First-principles data

1. monoclinic MgPtZn (Pm): HISS volume 15.4 Å³ per atom
2. cubic AuBa2Bi (Fm-3m): M06-HF theoretical minimum direct energy gap 5.388 eV
3. KIrS2 (R3m), +3% uniaxial strain along [0001]: LDA (remark: without LO-TO splitting) highest optical phonon frequency at Γ 360 cm⁻¹
4. LaLuAg2O2 (Imma): MS1 N(E) within ~0.4 eV of E_F 0.235 states/eV per atom
5. Zr3Ga5 (Pmmm): GGA-PBEsol Debye temperature from elastic wave velocities 377.9 K
6. tetragonal AgAlSiTe4 (I-4): SG4 electron effective mass m* 0.39 m0
7. rhombohedral ordered Si0.5Sn0.5 (R-3m), ε_[0001] = -1%, uniaxial: GFN1-xTB (tight binding) volume 26.4 Å³ per atom
8. orthorhombic MoTaW4 (Cmmm): r²SCAN N(E) within ~0.2 eV of E_F 0.364 states/eV per atom
9. monoclinic Ca3Hf2N6Zr (C2/m): AM05 hole conductivity effective mass (directional harmonic mean) 0.388 m0
10. LiNbO3-type MgO3Ti (R3c): GGA-PBEsol hole conductivity effective mass (directional harmonic mean) 1.851 m0, shear modulus (VRH average) 84.91 GPa, isotropic Young's modulus in the Voigt–Reuss–Hill (VRH) scheme 218.8 GPa, elastic constant C11 320.5 GPa, elastic constant C12 129.7 GPa
11. Ru2Rh3Al5 (P4/mmm): r²SCAN electrical resistivity at 300 K 5.5 μΩ·cm
12. cubic spinel Ge3N4, ε_[001] = -2%, uniaxial: HSE06 volume 9.7 Å³ per atom
13. monoclinic Cd3PbS3Se (Cm): GGA-PBEsol electron effective mass m* 0.50 m0
14. orthorhombic MgSb2Sr2 (Cmc2_1), ε_[001] = -2.4%, uniaxial: PET-MAD-S 1.6 (machine-learned potential) strain energy 1.600 meV atom⁻¹, uniaxial normal stress (compression negative) -0.608 GPa
15. rhombohedral ordered CoPSe0.25S0.75 (R3), +2.4% biaxial (10-10) strain at constant perpendicular cell length: r²SCAN static k value 21.6
16. tetragonal AlRh2Si (P4/mmm): rSCAN N(E) within ~0.2 eV of E_F 0.326 states/eV per atom, average electron speed at the Fermi level 6.009 10⁵ m/s
17. trigonal BaSi2, biaxially strained by -1.5% in the (11-20) plane: GGA-PBEsol N(E) within ~0.2 eV of E_F 0.390 states/eV per atom, orientationally averaged unscreened plasma frequency 4.206 eV, strain energy 4.022 meV atom⁻¹, mean biaxial stress (tension positive) -1.771 GPa
18. Rb2CsTcO4 (I-4): GGA-PBEsol (remark: without LO-TO splitting) highest optical phonon frequency at Γ 792 cm⁻¹
19. monoclinic CoMnNi10 (C2/m): HSEsol net spin moment 1.10 μB per atom
20. CaMgSe2 (P4/mmm): WC mixing energy relative to MgSe and CaSe in the Fm-3m structure 53.50 meV atom⁻¹
21. Mg2ScPd2 (C2/m), +1.6% uniaxial strain along [001]: PET-OMAD-S (machine-learned potential) softest optical mode frequency at q = 0 (negative if unstable) 79.53 cm⁻¹
22. monoclinic Co3FeNi2 (P2/m): mTASK N(E) within ~0.2 eV of E_F 0.743 states/eV per atom, degree of spin polarisation around E_F -69.92 %, maximum local spin moment 2.888 Bohr magnetons
23. CaCu5-type Pt5Sr, biaxially strained by +2.4% in the (10-10) plane: GGA-PBEsol volume 18.8 Å³ per atom; vs measured: unstrained Pt5Sr (P6/mmm): volume 18.35 Å³/atom (diffraction)
24. orthorhombic ordered Sc2S2Te0.5Se0.5 (Imm2): GGA-PBEsol hole conductivity effective mass (directional harmonic mean) 1.439 m0
25. rhombohedral ordered In0.5Al0.5P0.75As0.25 (R3m), biaxially strained by +3% in the (0001) plane: optB86b-vdW volume 24.9 Å³ per atom
26. cubic Bi3Nb4Rh4Sb (P-43m): r2SCAN+rVV10 theoretical bandgap 0.00 eV
27. triclinic As2BaCa8P4 (P1): GGA-PBEsol volume 27.7 Å³ per atom
28. trigonal Al3BiInP3 (P3m1): PET-OMat-S (machine-learned potential) softest optical mode frequency at q = 0 (negative if unstable) 38.42 cm⁻¹
29. monoclinic Bi2LaY (C2/m): WC volume 32.8 Å³ per atom
30. Sr5Te3SSe (Cm): SevenNet-0 (machine-learned potential) softest optical mode frequency at q = 0 (negative if unstable) 42.96 cm⁻¹
31. cubic ordered Na0.5K0.5In0.5Ga0.5F3 (F-43m): GGA-PBEsol bulk modulus B 48 GPa
32. trigonal AsMg2PSr (P3m1), superlattice period 1 + 1: r²SCAN density 3.340 g/cc, avg. NN distance r_NN 2.736 Å, a 4.352 Å, c 7.337 Å, As–neighbour distance averaged over the 4 closest atoms 2.662 Å, P–neighbour distance averaged over the 4 closest atoms 2.622 Å